First-principles data

Crystal, Symmetry, Method, Remark, E_f [eV atom⁻¹], lab value
celestine (SrSO₄), -, BLYP, -, -2.15, formation enthalpy -1453.1 kJ/mol (298 K)
Hg₂SO₄, "P2/c, monoclinic", DFT (LDA), -, -1.18, "formation enthalpy -743.1 kJ/mol (monoclinic, 298 K)"
PdIn, "Pm-3m, cubic", HSEsol, -, -0.72, "formation enthalpy -122.8 kJ/mol (powder, 320 K, liquid-tin solution calorimetry)"
3R-CuCrO₂, -, revPBE+D3, -, -1.28, "formation enthalpy -670.8 kJ/mol (delafossite 3R, powder, 298 K, third-law analysis of literature emf data with measured heat capacity)"
rock-salt NaCl, -, optB86b-vdW, -, -2.01, "formation enthalpy -411.15 kJ/mol, or -2.1306 eV/atom (298.15 K)"
perovskite YTiO3, Pnma, r²SCAN+D4, -, -3.59, -
TiBr2, P-3m1, "BEEF-vdW, with its ensemble's spread", -, -1.10, formation enthalpy -402 kJ/mol (298.15 K)
tetragonal SrC₂, "I4/mmm, tetragonal", HSEsol, -, 0.03, "formation enthalpy -18 kcal/mol, or -0.26 eV/atom (298 K)"
Cs2CdGe3S8, P212121, LAK, -, -0.86, -
orthorhombic SiP, Cmc21, vdW-DF-cx, -, -0.15, "formation enthalpy -62 kJ/mol (298 K, relative to white phosphorus)"
NaYbP₂S₆, "P-1, triclinic", DFT-HSE06, -, -0.93, -
SrB₆, "Pm-3m, cubic", rVV10, -, -0.48, formation enthalpy -50.4 kcal/mol (298 K)
CsCl-type LaAg, "Pm-3m, cubic", HSE06+D3, -, -0.24, -
double perovskite Ca₂AlTaO₆, -, r²SCAN+rVV10, -, -3.43, -
A15 Ti₃Ir, -, optB86b-vdW, -, -0.58, -
PtSe₂, "P-3m1, trigonal", DFT-HSE06, it relaxed far from the starting structure, -0.49, -